Calculated properties

rMS-RPBEl run on Ti₂IrCo₅ (Amm2, No. 38) finished: average volume per atom = 11.8 Å³ per atom
RS-DDH run on Ba₃CaS₄ (Cmmm, No. 65) finished: calculated E_gap = 3.60 eV
PET-MAD-S 1.6 (machine-learned potential) run on Cs2KRbAu4Se4 (Imm2) finished: maximum zone-centre vibrational frequency of the computational cell = 228.3 cm⁻¹, formation energy referenced to the Amm2 phases of CsRbAu₂Se₂ and CsKAu₂Se₂ = -0.158 meV atom⁻¹
HSE06 hybrid DFT run on InCu₃O₂ (R3̄m, No. 166), at 15 GPa finished: calculated E_gap = 0.00 eV
DFT-LDA run on Ir₂CuAl (Fm3̄m, No. 225) finished: incompressibility = 270 GPa
r2SCAN meta-GGA run on RhIr₃ (Cmmm, No. 65) finished: D(E) averaged from about 0.2 eV below to about 0.2 eV above E_F = 1.005 states/eV per atom, mean Fermi velocity ⟨v_F⟩ = 6.215 10⁵ m/s, ħω_p (directional average) = 9.999 eV, ⟨ρλ⟩ (orientational average) = 3.784 10⁻¹⁶ Ω m²
WC run on TaMnCoAl (F4̄3m, No. 216), at 1.5 GPa finished: average volume per atom = 12.7 Å³ per atom
DFT (PBEsol) run on Ti₄Si₂CN (P3̄m1, No. 164) finished: a-axis lattice constant = 2.986 Å, length of lattice vector c = 12.75 Å, theoretical density = 4.616 g/cc, average nearest-neighbor distance = 2.225 Å
mBEEF run on Ba₃CaTe₄ (Cmmm, No. 65) (remark: doubtful) finished: average electron effective mass = 0.42 m0
rigid-ion Morse (force field) run on MgO (magnesia) (P6₃mc, No. 186) (remark: without LO-TO splitting) finished: highest-frequency Γ mode without LO–TO splitting = 719 cm⁻¹ [lab value: MgO (rocksalt, Fm-3m): highest zone-centre phonon 396 cm⁻¹ (single crystal, 300 K, infrared spectroscopic ellipsometry)]
WC run on K₂SiF₂Cl₄ (C2/m, No. 12) finished: average electron effective mass = 0.77 m0
DFT-LDA run on SrCuPF (P4/nmm, No. 129) finished: D(E) averaged from about 0.2 eV below to about 0.2 eV above E_F = 0.350 states/eV per atom
PET-MAD-S 1.6 (machine-learned potential) run on CaZn₂Ga₄ (I4/mmm, No. 139) finished: average volume per atom = 18.4 Å³ per atom
WC run on Sr₃CdC₄N₈ (R3̄m, No. 166) finished: calculated E_gap = 2.77 eV
RPA@r2SCAN run on NaLiBaSnO₄ (I4̄, No. 82) finished: formation energy per atom = -2.22 eV atom⁻¹
SCAN0 run on ScInS2 (R-3m), -1.5% biaxial strain in the (0001) plane, other dimensions held finished: calculated E_gap = 1.65 eV
DFT (PBEsol) run on Mg₃Zn₂Se₂Te₃ (R3m, No. 160), +1% biaxial strain in the (10-10) plane finished: lowest optical phonon frequency at Γ (imaginary shown as negative) = 26.06 cm⁻¹
LAK run on TiPdSn (P63/mmc) finished: D(E) averaged from about 0.2 eV below to about 0.2 eV above E_F = 0.873 states/eV per atom
DFT (PBEsol) run on K2Sb2SSe3 (P1) finished: average volume per atom = 31.3 Å³ per atom
r2SCAN meta-GGA run on Y₃O₄Br (P4/mmm, No. 123) (remark: without LO-TO splitting) finished: highest-frequency Γ mode without LO–TO splitting = 565 cm⁻¹
DFT (PBEsol) run on Ga₅P₃AsSb (R3m, No. 160) finished: formation energy per atom = -0.28 eV atom⁻¹
HSE06 hybrid DFT run on Li₂HgSiS₂Se₂ (C2, No. 5) finished: calculated E_gap = 2.48 eV
DFT (PBEsol) run on Sc₆Pd₃Li₂Ag (Immm, No. 71) finished: longitudinal wave velocity of the polycrystalline aggregate = 4.964 km s⁻¹, transverse elastic wave velocity in the polycrystal = 2.520 km s⁻¹, Debye temperature from elastic constants = 320.5 K
PET-OMAD-S+D3(BJ) (machine-learned potential) run on HgHI (P1, No. 1) finished: incompressibility = 13 GPa